Calculated properties

AgHS (Aem2, no. 39), 2D sheet, 4 layers thick by MGGAC -> electron affinity χ 3.57 eV
ordered InCl₀.₆I₀.₄(010) surface (C2/m, no. 12), 4.8 Å thick by DFT (LDA) (remark: doubtful: it includes the strain energy of another functional's geometry) -> γ_surf 0.18 J/m²
F₆MoNa(001) surface (Fm3̄m, no. 225), 4.2 Å thick by DFT-r2SCAN -> avg. NN distance r_NN 1.925 Å, slab thickness between the outermost nuclei 3.663 Å, shortest interatomic distance 1.832 Å
Al₅Pt₄Rh(101) surface (P4/m, no. 83), 11.3 Å thick by DFT (LDA) -> E_vac − E_F 4.68 eV
Co₆Ge₆Ta(101̄1) surface (P6/mmm, no. 191), 11.2 Å thick by DFT-PBEsol -> γ_surf 1.80 J/m²
BaSr₄Zn (P4/mmm, no. 123), aluminum at the zinc position, site fraction 1/4 by DFT-r2SCAN (remark: doubtful) -> ΔE_sub 0.05 eV
ordered PtGe₀.₅Sn₀.₅(100) surface (Pmmn, no. 59), 7.9 Å thick by DFT (LDA) (remark: doubtful: it includes the strain energy of another functional's geometry) -> γ_surf 1.34 J/m²
half-Heusler AsIrTi(110) surface, 10.4 Å thick by DFT-HSE06 -> VBM depth below vacuum 4.45 eV
Al₆AsN₅ (R3, no. 146), germanium at the arsenic position, site fraction 1/4 by DFT-r2SCAN -> total magnetization of the cell 1 μ_B, highest spin magnetic moment among all atomic sites 0.218 μ_B
Cs₂F₆Pb (P3̄m1, no. 164) by PET-MAD-S 1.6 (machine-learned potential) -> elastic tensor component C44 14.18 GPa, ν_VRH 0.268, longitudinal sound speed in the polycrystalline material 2.617 km s⁻¹, transverse sound velocity v_t of the polycrystalline aggregate 1.473 km s⁻¹, Debye temperature derived from elastic moduli 180.2 K
PtS (Fm-3m) by GFN1-xTB (tight binding) -> average volume per atom 17.0 Å³/atom [experiment: PtS (P42/mmc): volume 18.36 Å³/atom (diffraction)]
Ir₅Mn(010) surface (Cmmm, no. 65), 22.7 Å thick by DFT-PBEsol -> γ_surf 3.18 J/m²
ClO₄Y₃ (Cmcm, no. 63), nitrogen at the oxygen position (site 1 of 3), site fraction 1/16 by DFT-r2SCAN -> total magnetization of the cell 1 μ_B, highest spin magnetic moment among all atomic sites 0.732 μ_B
Al₄O₇V (Cmcm, no. 63), niobium at the vanadium position, site fraction 1/4 by r²SCAN+D3(BJ) (remark: doubtful: it includes the strain energy of another functional's geometry) -> ΔE_sub 1.96 eV
MgZrN2 (Pnma), Cu substituting for Mg, 1 in 8 by HSEsol (remark: doubtful) -> calculated largest energy gap near the Fermi level 1.836 eV
strontium selenite (P2₁/m, no. 11) by r²SCAN+D3(BJ) -> calculated energy gap 4.16 eV